Calculations on tetragonal Ag2 Cd1 S4 Si1(100) surface in I4̄2m, no. 121 (film 13.8 angstroms in thickness) with HSE12 yield a theoretical E_g (direct) of 2.099 eV. In the lab, bulk Ag2 Cd1 S4 Si1 (Pmn21) shows a band gap of 2.56 eV (powder, diffuse reflectance).